Computed values

Within HSE06@PBE, AlOI (Pmmn) is found to have a computed band gap of 3.06 eV.

Ba2ScTaO6 (#123) was studied in GGA-PBEsol, where its direction-averaged hole mass mh (harmonic mean) equals 1.565 m_0.

Within LDA, h-BN (under biaxial strain of -0.75% in the (0001) plane) is found to have a lowest optical phonon frequency at Γ (imaginary shown as negative) of 45.32 1/cm.

GaIn7N8 (Pmm2) was studied in SevenNet-0 (machine-learned potential), where its bulk modulus B equals 118 GPa.

Within GGA-PBE, γ′-Ni3Al (Pm-3m) is found to have an electronic density of states near the Fermi level (within about 0.2 eV) of 0.952 states/eV per atom, a mean magnitude of the group velocity on the Fermi surface of 2.307 10⁵ m/s, a spin polarization near the Fermi level of -40.68 % and a largest local spin magnetic moment μ_spin of 0.231 μB. Measurements on it find an ordered moment of 0.075 μB (cubic Cu3Au type (L1_2), for Ni, magnetisation).

Within GGA-PBE, body-centered tetragonal In (at 8 GPa) is found to have a V/N of 23.5 Å³ per atom. Experimentally, In (I4/mmm) at ambient pressure has a volume of 26.02 Å³/atom (diffraction).

Mg6ZnO7 (#166) was studied in GGA-PBE, where its a-axis length equals 3.017 Å, its unit-cell parameter c equals 51.67 Å, its mass density equals 3.952 g cm⁻³ and its average nearest-neighbor distance equals 2.128 Å.

ScGe2SbTe5 (P3m1) was studied in rev-vdW-DF2, where its computed direct gap Eg,dir equals 0.422 eV.

Within HSE06@PBE, In2B4N3P3 (#38) (at 4 GPa) (remark: doubtful: the step to a band edge, which was taken from another method's bands, may not hold here) is found to have a computed band gap of 0.67 eV.

Ca2CoTe3O9 (#2) was studied in PBE+U, where its a-axis length equals 7.504 Å, its cell length b equals 8.008 Å and its unit-cell parameter c equals 8.636 Å.

Within GGA-PBEsol, In4Ga2P3As3 (#8) (uniaxial [001] strain of -1.5%) is found to have a computed direct gap Eg,dir of 0.217 eV.

LaTaO4 (P2/c) was studied in PET-OMat-S (machine-learned potential) (remark: without LO-TO splitting), where its highest phonon wavenumber at q = 0 (without LO–TO splitting) equals 766 1/cm. As measured, LaTaO4 (P21/c) has a highest zone-centre phonon of 832 cm⁻¹ (polycrystal, 97.5% dense, infrared reflectivity fit).

Within r²SCAN, ScInN2 (C2/m) (+1% biaxial strain in the (001) plane) is found to have a computed band gap of 1.80 eV.

InGaAl2O6 (Cm) was studied in MACE-MPA-0 (machine-learned potential) (remark: without LO-TO splitting), where its highest phonon wavenumber at q = 0 (without LO–TO splitting) equals 769 1/cm.

Within PBEsol+D3(BJ), AlB3N4 (#44) (at 6 GPa) is found to have a computed band gap of 1.62 eV.

LaTiPt2 (#225) was studied in GGA-PBE (remark: not the ground state), where its V/N equals 20.6 Å³ per atom.